Calculated properties

At the SevenNet-0+D3(BJ) (machine-learned potential) level, Al3As2P in I-4m2 shows a formation energy of -0.48 eV atom⁻¹.
According to SCAN+rVV10, BaLiP in P6_3/mmc has a calculated VBM–CBM gap of 1.36 eV.
According to HSE06, Cd5S7TeZn3 in Cm has a calculated minimum direct band gap of 2.001 eV.
According to MACE-MPA-0 (machine-learned potential), IrNi5 in P-62m has a mean atomic volume of 11.6 Å^3/atom.
When C8H10 (P21/c) is measured, a = 5.614, b = 14.97 Å (160 K, X-ray diffraction, on the paper's own axes). At the HSE06+D3 level, C8H10 in P2_1/c (at a pressure of 2 GPa) shows a length of lattice vector a of 5.245 Å, a b of 13.79 Å, a c of 8.481 Å, a mass per unit volume of 1.285 g cm⁻³, a mean nearest-neighbour (NN) spacing of 1.102 Å and a minimum first-shell distance around H of 1.079 Å.
According to MS0, Al3Ni3RuTi in Amm2 has a calculated VBM–CBM gap of 0.00 eV.
According to PBEsol+SOC, AuBiEu in P6_3/mmc (remark: doubtful: the average over energy may be far from the value at the Fermi level itself, and can even change the other way) has a DOS near EF (about ±0.2 eV) of 1.530 states/eV per atom.
When unstrained CSi (3C, F-43m) is measured, the smallest direct gap is 6.0 eV (298 K). According to HSE06, CSi in P3m1 (+1% strain applied along the [1-100] axis) has a calculated minimum direct band gap of 3.854 eV, a median ħω of optical transitions of 8.839 eV, an elastic strain energy of 1.557 meV/atom and an applied uniaxial stress (σ > 0 for tension) of 4.945 GPa.
At the PET-MAD-S 1.6 (machine-learned potential) level, Ir7Ta in Fm-3m shows a B0 of 281 GPa.
According to HSE06, Cs2Mg2Zn6As3P3 in C2 (C2 order with 73% unlike pairs) has a formation energy of -0.49 eV atom⁻¹.
According to optB88-vdW, Hf2O8SiTi in P2/m (at a pressure of 9 GPa) has a conduction-band effective mass of 1.27 m_e.
At the AM05 level, BBrO3Sn2 in P321 shows a mean atomic volume of 19.5 Å^3/atom.
At the LDA level, HfPdSb in P-62m ((0001)-plane biaxial strain: +1%) shows a calculated VBM–CBM gap of 0.00 eV.
According to r2SCAN, Mg2SiTe4 in I-42m has a calculated minimum direct band gap of 2.277 eV.
According to PBEsol, AsLaO3 in R3m has a formation energy of -2.42 eV atom⁻¹.
According to PBEsol, O2SrZn in R-3m has a B0 of 65 GPa.
According to WC, Pd7Sn in Fm-3m has a DOS near EF (about ±0.2 eV) of 1.236 states/eV per atom.
According to OFR2, LiS8 in Cm (at a pressure of 1.5 GPa) has a calculated VBM–CBM gap of 0.00 eV.
According to GLLB-SC, CH4N2Se in P4/nmm (at a pressure of 2 GPa) has a calculated VBM–CBM gap of 5.99 eV.
According to HSE06, Co6Ta5W in Immm (constrained to the Ta5WMo6 lattice) has a DOS near EF (about ±0.4 eV) of 0.372 states/eV per atom, a spin polarization near the Fermi level of 39.76 % and a maximum spin magnetic moment on a single atom of 2.019 μ_B.
According to SevenNet-0+D3(BJ) (machine-learned potential), HfZr3Se12 in Cm has a mean atomic volume of 22.2 Å^3/atom.
According to PBEsol+D3, Na2SiAsP in Ima2 (remark: doubtful: it includes the strain energy of another functional's geometry) has a formation energy of -0.40 eV atom⁻¹.
According to HISS, Ru3Ge in Pm-3m has a lowest ω_opt(Γ) (< 0 if imaginary) of 153.3 cm-1.
At the rev-vdW-DF2 level, NbMoTe4 in Amm2 (+0.8% uniaxial strain along [100]) shows a DOS near EF (about ±0.2 eV) of 0.608 states/eV per atom, an elastic strain energy of 0.467 meV/atom and an applied uniaxial stress (σ > 0 for tension) of 0.799 GPa.